When the (1 0 0) Rb2MgHF3 surface (Immm) (4.0 Å slab) is calculated with HSE, the calculated minimum direct band gap is 4.782 eV.
When an isolated sheet of SbGaSe2Te (Pm) (2L) is calculated with HSE06+D3, the calculated minimum direct band gap is 0.902 eV.
When the (0 1 0) RaAg2SnS4 surface (I222) (3.6 Å slab) is calculated with r²SCAN, the calculated minimum direct band gap is 2.389 eV.
We ran GGA-PBEsol on the (1 0 0) BaCaZnP2 surface (Cmc21) (4.2 Å slab) and found that its calculated minimum direct band gap is 1.023 eV.
Experimentally, Mg2Si (Fm-3m) has a smallest direct gap of 2.1 eV (fluorite, Γ15 to Γ1 transition, from optical spectra). We ran HSE06@PBE on beta-Mg2Si and found that its calculated minimum direct band gap is 2.563 eV.
When the (11-20) NaIBr2 surface (P63/mmc) (9.2 Å slab) is calculated with LDA, the calculated minimum direct band gap is 1.190 eV.
We ran rev-vdW-DF2 on an isolated sheet of Sn3S4Se2 (C2/m) (1-layer) and found that its calculated minimum direct band gap is 0.893 eV.
We ran N12-SX on the (10-10) KN3 surface (R-3m) (10.7 Å slab) and found that its calculated minimum direct band gap is 2.565 eV.
Experimentally, MgMoO4 (C2/m) has an optical gap of 4.97 eV (the energy at which the edge's Urbach tails converge, from 100 to 500 K, by optical absorption, on a single crystal). We ran HSE on the (1 1 0) wolframite-type MgMoO4 surface (7.2 Å slab) and found that its calculated minimum direct band gap is 4.546 eV.
We ran HSE on the (1 0 0) ordered Ge0.25Si0.75 surface (Pmmn) (9.7 Å slab, dangling bonds saturated with H) and found that its calculated minimum direct band gap is 1.664 eV.
We ran r²SCAN on the (100) surface of Hf2Ni2GaBi (I-42d) (8.5 Å film) (remark: doubtful: the gap is so narrow that the bands may be crossed or inverted) and found that its calculated minimum direct band gap is 0.066 eV.
We ran sX-LDA on MgZrRhIn (F-43m) and found that its calculated minimum direct band gap is 1.042 eV and its direction-averaged hole mass m_h (harmonic mean) is 0.788 mₑ.
We ran LDA on Te2As2S (R-3m) and found that its calculated minimum direct band gap is 0.586 eV.
When NaInSi2O6 (C2/c) is calculated with HISS, the calculated minimum direct band gap is 6.836 eV.
When an isolated sheet of SnZnSSe (P3m1) (3L) is calculated with HISS, the calculated minimum direct band gap is 1.950 eV and the direction-averaged hole mass m_h (harmonic mean) is 2.321 mₑ.
When the (010) surface of BeZnS2 (Pmn21) (14.5 Å film) is calculated with HSE, the calculated minimum direct band gap is 4.024 eV.
We ran HSE on LiGaSi (F-43m) and found that its calculated minimum direct band gap is 2.185 eV.
We ran LDA on the (100) surface of Ga3N2P (Imm2) (8.5 Å film) and found that its calculated minimum direct band gap is 1.546 eV.
In the lab, bulk SiC (3C, F-43m) shows a smallest direct gap of 6.0 eV (298 K). We ran GGA-PBEsol on the (0 1 0) SiC surface (Cm) (5.9 Å slab) and found that its calculated minimum direct band gap is 0.324 eV.
When Hf2ZrS4Te2 (C2/m) is calculated with HSE06+D3, the calculated minimum direct band gap is 0.786 eV.
We ran HSE on the (1 1 0) Cu2HgGeS2Se2 surface (Fmm2) (14.0 Å slab) and found that its calculated minimum direct band gap is 0.656 eV.
When the (0 0 1) ordered Sn0.5Ge0.5 surface (Pmma) (12.3 Å slab, dangling bonds saturated with H) is calculated with HSE, the calculated minimum direct band gap is 0.569 eV.
When the (0 1 0) Ag2SiTe3 surface (Imm2) (19.4 Å slab) is calculated with HSEsol+SOC (remark: doubtful: the gap is so narrow that the bands may be crossed or inverted), the calculated minimum direct band gap is 0.131 eV.
We ran HISS on the (0 0 1) Mg2C3 surface (Pnnm) (7.4 Å slab) and found that its calculated minimum direct band gap is 2.091 eV.